At the DFT (LDA) level, triclinic TlInP2Se6 (space group No. 2) shows a mean atomic volume of 24.7 Å³/atom. Experiment gives it a volume of 26.06 Å³/atom (175 K, diffraction).

At the r2SCAN0 level, monoclinic Tl2SnS3 (space group No. 12) shows a mean atomic volume of 28.3 Å³/atom. Experiment gives Tl2SnS3 (C2/m) a volume of 27.15 Å³/atom (diffraction).